Simulation summary

Ba3Sb2P4 (P21/m, monoclinic)
functional: r2SCAN
cell volume per atom: 33.9 Å^3/atom

Cr6B (Cmcm, orthorhombic)
functional: r2SCAN
cell volume per atom: 11.5 Å^3/atom

NiSi9 (R-3m, rhombohedral)
functional: r2SCAN
cell volume per atom: 18.4 Å^3/atom

CsSbTe2 (R-3m, rhombohedral)
functional: r2SCAN+rVV10
cell volume per atom: 38.8 Å^3/atom

NaYGe (P63/mmc)
functional: r2SCAN
cell volume per atom: 23.0 Å^3/atom

SrTiO2(TeO3) (P21/c, monoclinic)
functional: r2SCAN
cell volume per atom: 13.8 Å^3/atom

YMn3Cu2 (P6/mmm, hexagonal)
functional: r2SCAN
cell volume per atom: 16.6 Å^3/atom

Pr5As2O10Cl (C2/m, monoclinic)
functional: r2SCAN+rVV10
cell volume per atom: 16.2 Å^3/atom

CaMnTiN3 (Cm, monoclinic)
functional: r2SCAN
cell volume per atom: 11.4 Å^3/atom

LuThO3F (R-3m, rhombohedral)
functional: r2SCAN
cell volume per atom: 13.6 Å^3/atom

dibismuth triselenide (P63/m, hexagonal)
functional: r2SCAN+rVV10
cell volume per atom: 30.4 Å^3/atom
experiment: Bi2Se3 (R-3m): volume 28.38 Å³/atom (diffraction)

W3CrFe6Ge2 (P3m1, trigonal)
functional: r2SCAN
cell volume per atom: 12.9 Å^3/atom

MoNi2Cu (P4/mmm, tetragonal)
functional: r2SCAN
cell volume per atom: 11.9 Å^3/atom

ScGaSiO5 (P-1, triclinic)
functional: r2SCAN
cell volume per atom: 10.8 Å^3/atom

Ba2Bi2OSe4 (C2/m, monoclinic)
functional: r2SCAN
cell volume per atom: 30.1 Å^3/atom

ZnTa2N4 (Ima2, orthorhombic)
functional: r2SCAN
cell volume per atom: 12.0 Å^3/atom

Mg2TaO4 (P1, triclinic), spin-restricted
functional: r2SCAN
cell volume per atom: 11.3 Å^3/atom

ScIrH3 (Cmcm, orthorhombic)
functional: r2SCAN
cell volume per atom: 8.8 Å^3/atom

Ag3ZrNbS5 (Cm, monoclinic)
functional: r2SCAN+rVV10
cell volume per atom: 19.8 Å^3/atom

Ni3AlSn (C2/m)
functional: r2SCAN
cell volume per atom: 13.4 Å^3/atom

copper sesquioxide (R-3c, rhombohedral)
functional: r2SCAN+U
cell volume per atom: 9.4 Å^3/atom

MgCdSi2As4 (I-4)
functional: HSE06
cell volume per atom: 23.7 Å^3/atom

Li4Fe3CoAs4 (P-42m, tetragonal)
functional: r2SCAN
cell volume per atom: 16.4 Å^3/atom

Y2RuO5 (P21/c, monoclinic)
functional: r2SCAN
cell volume per atom: 11.8 Å^3/atom